YNi$_2$B$_2$C (yttrium nickel borocarbide) [No. 139] | PBEsol | average DOS within approximately ±0.4 eV of the Fermi level: 0.392 states/eV per atom
rhombohedral sodium niobate [No. 161] | HSE06 | calculated maximum gap around the Fermi energy: 4.150 eV | calculated energy gap between occupied and unoccupied states: 4.150 eV; vs experiment: NaNbO3 (Pbcm): band gap = 3.48 eV
WS$_2$ (tungsten disulfide) [No. 194], 2D sheet, 1 layer thick | rev-vdW-DF2 | conduction band minimum below the vacuum level: 3.96 eV; vs experiment: WS2 (R3m): electron affinity = 3.62 eV (film, 1 layer, inverse photoemission with UPS)
CaBiS$_2$F [No. 129], 2D sheet, 2L | HSE03 | valence band maximum below the vacuum level: 5.15 eV
TiSiGe(110) surface [No. 22], 8.4 Å thick | PBEsol | average nearest-neighbour interatomic distance: 2.524 Å | height difference between the highest and lowest nuclei in the film: 7.462 Å | minimum nearest-neighbour distance: 2.483 Å
Ni$_2$AsBi(11-20) surface [No. 187], 7.6 Å thick | PBE | work function Φ: 4.54 eV
YThP$_4$ [No. 31] | r²SCAN | average DOS within approximately ±0.4 eV of the Fermi level: 0.428 states/eV per atom
Hf$_2$TiVO$_8$ [No. 10] | HSE06 | calculated energy gap between occupied and unoccupied states: 2.842 eV | largest on-site spin moment: 1.019 μ_B